{"formula": "VSn2", "sg": "Fddd, No. 70", "xc": "DFT-r2SCAN", "lattice constant a [Å]": 5.505, "unit cell dimension b [Å]": 9.427, "length of lattice vector c [Å]": 18.64, "mass per unit volume [g/cc]": 7.921, "⟨dNN⟩ [Å]": 2.777, "experiment": "a = 5.485, b = 9.488, c = 18.667 Å (diffraction, on the paper's own axes)"}
{"formula": "CaCu2O3", "sg": "Pmmn, No. 59", "case": "-3% [100] uniaxial strain", "xc": "optB88-vdW", "remark": "doubtful: it relaxed to a cell whose proportions differ from the given one's by over 8%", "average volume per atom [Å3/atom]": 12.6}
{"formula": "Ni2AlB2", "sg": "Cmmm, No. 65", "xc": "DFT-PBEsol", "density of states N(E) averaged over approximately EF ± 0.2 eV [states/eV per atom]": 0.238}
{"formula": "C12H14MnN4O14", "sg": "P-1", "case": "at 0.5 GPa", "xc": "r2SCAN+rVV10", "lattice constant a [Å]": 7.145, "unit cell dimension b [Å]": 7.683, "length of lattice vector c [Å]": 8.295, "mass per unit volume [g/cc]": 2.028, "⟨dNN⟩ [Å]": 1.163, "shortest bond length from Mn to its first coordination sphere [Å]": 2.020}
{"formula": "Pb2H3Br", "sg": "P-3m1", "xc": "DFT (LDA)", "spectral reflectance at 589 nm [%]": 38.63, "real refractive index (589 nm)": 3.543, "k (589 nm)": 1.567, "real refractive index (193 nm)": 0.803, "k (193 nm)": 1.913}
{"formula": "In4NP2As", "sg": "Pm", "xc": "DFT-r2SCAN", "θD from the mean sound velocity [K]": 292.2}
{"formula": "Nb2Re2S7Te", "sg": "Pm, No. 6", "case": "+1.5% [010] uniaxial strain", "xc": "rev-vdW-DF2", "calculated min. direct gap [eV]": 1.071}
{"formula": "CdLaAu2Zn2", "sg": "P-3m1", "case": "+2.25% uniaxial strain along [11-20]", "xc": "DFT-PBEsol", "average volume per atom [Å3/atom]": 20.2}
{"formula": "WCo2Zn", "sg": "P4/mmm, No. 123", "xc": "HISS+SOC", "density of states N(E) averaged over approximately EF ± 0.2 eV [states/eV per atom]": 0.447, "average electron speed at the Fermi level [10⁵ m/s]": 6.271}
{"formula": "NiAuAgIn", "sg": "F-43m, No. 216", "xc": "BLYP", "calculated band gap [eV]": 0.00}
{"formula": "NbWSe5", "sg": "P2_1/m, No. 11", "xc": "LAK", "density of states N(E) averaged over approximately EF ± 0.4 eV [states/eV per atom]": 0.163}
{"formula": "Li4HfS4", "sg": "I-42m", "xc": "PET-OMAD-S (machine-learned potential)", "B0 [GPa]": 26}